Calculated properties

| Compound | Space group | System | Method | Remark | Result | lab value |
|---|---|---|---|---|---|---|
| (11$\bar{2}$0)-oriented hexagonal hafnium diboride surface | - | 9.4 Å film | LDA | - | density of electronic states g(E) within roughly 0.2 eV on either side of the Fermi level 0.483 states/eV per atom | - |
| WMoSSe$_{3}$ | #31 | 2D slab, 3 layers | HSE06@PBE | doubtful | ionization energy 4.63 eV | - |
| (110)-oriented WGeSi surface | #107 | 4.6 Å film | GGA-PBEsol | - | vacuum work function 4.59 eV | - |
| CuGaAl | - | film, in (110) orientation,, about 8 Å thick, with In for the outermost Al | GGA-PBEsol | - | density of electronic states g(E) within roughly 0.2 eV on either side of the Fermi level 0.438 states/eV per atom | - |
| NbWSi$_{4}$ | #2 | - | LAK | - | calculated band gap 0.00 eV | - |
| 2H-tungsten diselenide | - | neutral interstitial Cu, 24-atom cell, Se-rich | PET-OMat-S+D3(BJ) (machine-learned potential) | - | defect formation energy 1.63 eV | - |
| orthorhombic NiGe | Pnma | (100) surface, 10.8 Å film | SevenNet-0 (machine-learned potential) | - | E$_{surf}$ 1.36 J/m^2 | - |
| PtTe2 | - | P substituting for Te in a sheet, 7.14% P | HSE | doubtful | calculated largest gap near E$_{F}$ 0.494 eV | - |
| PdIn | P4/mmm | neutral Pd vacancy, under +1% of biaxial strain in the (001) plane, 32-atom cell | GGA-PBE | - | density of electronic states g(E) within roughly 0.4 eV on either side of the Fermi level 0.395 states/eV per atom | - |
| (100)-oriented Sc$_{3}$RuC$_{4}$ surface | #71 | 4.9 Å film | r²SCAN | - | E$_{surf}$ 2.35 J/m^2 | - |
| aluminum phosphate (AlPO$_{4}$) | #82 | Si dopant on a P site, 1 in 5 | GGA-PBEsol | - | net spin magnetic moment per cell 1 Bohr magnetons; maximum atom-resolved spin moment 0.164 Bohr magnetons | - |
| (100)-oriented ordered InAs$_{0.6}$Sb$_{0.4}$ surface | #119 | 4.4 Å film | GGA-PBEsol | - | ⟨d$_{NN}$⟩ 2.652 Å; distance between the top and bottom atomic planes of the slab 3.365 Å; closest atom–atom distance 2.586 Å | - |
| ordered AlSe$_{0.75}$S$_{0.25}$ | #156 | neutral Al vacancy defect (site 1 of 4), 32-atom cell, from the pure elements | PBE+D3(BJ) | - | defect formation energy 2.74 eV | - |
| (010)-oriented Ga$_{2}$AsN surface | #8 | 5.3 Å film | HSE06@PBE | - | conduction band minimum below the vacuum level 3.87 eV | - |
| K2NiF4-type potassium tetrafluoromanganate(II) | - | - | rSCAN | - | magnetic moment per atom 0.71 Bohr magnetons per atom | - |
| alpha-quartz SiO2 | P3221 | - | LDA | - | calculated lowest direct bandgap 5.804 eV | SiO2 (P42/mnm): optical gap 8.75 eV (single crystal, 290 K, optical absorption threshold) |
| (11$\bar{2}$0)-oriented ferroelectric lithium niobate surface | #161 | 7.7 Å film | SevenNet-0 (machine-learned potential) | - | E$_{surf}$ 0.95 J/m^2 | - |
| K$_{3}$Au$_{3}$Sb$_{2}$ | #166 | Cd dopant on an Au site, 1 in 12 | GGA-PBE | doubtful | substitutional energy 0.67 eV | - |
| (100)-oriented MnP-type platinum silicide surface | - | 5.6 Å film | revPBE | - | vacuum work function 5.08 eV | PtSi (Pnma): work function 4.97 eV |
| (11$\bar{2}$0)-oriented W$_{2}$CO surface | #156 | 8.8 Å film | GGA-PBE | - | calculated band gap 0.00 eV | - |
| SrInAs | #156 | - | SevenNet-l3i5 (machine-learned potential) | - | ΔE$_{f}$ -0.64 eV per atom | - |
| (11$\bar{2}$0)-oriented Cd$_{2}$PCl surface | #156 | 6.4 Å film | r²SCAN | - | ionization energy 5.54 eV | - |
| lithium tetrachlorogallate (LiGaCl$_{4}$) | #12 | 2D slab, 1 layer | HSE06@PBE | - | ionization energy 8.74 eV | - |
| Si$_{4}$GeC$_{3}$ | #215 | neutral Ge vacancy defect, 32-atom cell | revPBE | doubtful | density of electronic states g(E) within roughly 0.4 eV on either side of the Fermi level 0.158 states/eV per atom | - |
| hcp Co | P63/mmc | (0001) surface, 10.1 Å film | LDA (VWN) | - | magnetic moment per atom 1.67 Bohr magnetons per atom | - |
| Pt$_{2}$Pd$_{2}$AlZn$_{3}$ | #42 | - | GGA-PBE | - | density of electronic states g(E) within roughly 0.4 eV on either side of the Fermi level 0.235 states/eV per atom | - |
| (010)-oriented ordered Mg$_{0.8}$Cd$_{0.2}$O surface | #71 | 8.8 Å film | HSE | - | calculated band gap 3.50 eV | - |
| GaAl2 | I4/mmm | - | PET-OMat-S (machine-learned potential) | - | mean atomic volume 17.0 Å3/atom | - |
| NaCl-type gadolinium antimonide | - | - | r²SCAN | - | density of electronic states g(E) within roughly 0.4 eV on either side of the Fermi level 0.107 states/eV per atom; degree of spin polarisation around E$_{F}$ 23.70 %; maximum atom-resolved spin moment 7.041 Bohr magnetons | - |
| MgRuN2 | R3m | neutral Mg vacancy, 28-atom cell | r²SCAN | - | average outward displacement of the defect's nearest neighbors 0.034 Å; largest displacement magnitude among host-lattice atoms 0.297 Å | - |
| chalcopyrite MgSnAs2 | I-42d | (110) surface, 4.3 Å film | PBE+D3 | - | conduction band minimum below the vacuum level 4.11 eV | - |
| LaSi2NbO8 | I-4m2 | neutral Si vacancy (site 2 of 2), 36-atom cell | GGA-PBE | - | average outward displacement of the defect's nearest neighbors -0.202 Å; largest displacement magnitude among host-lattice atoms 0.543 Å | - |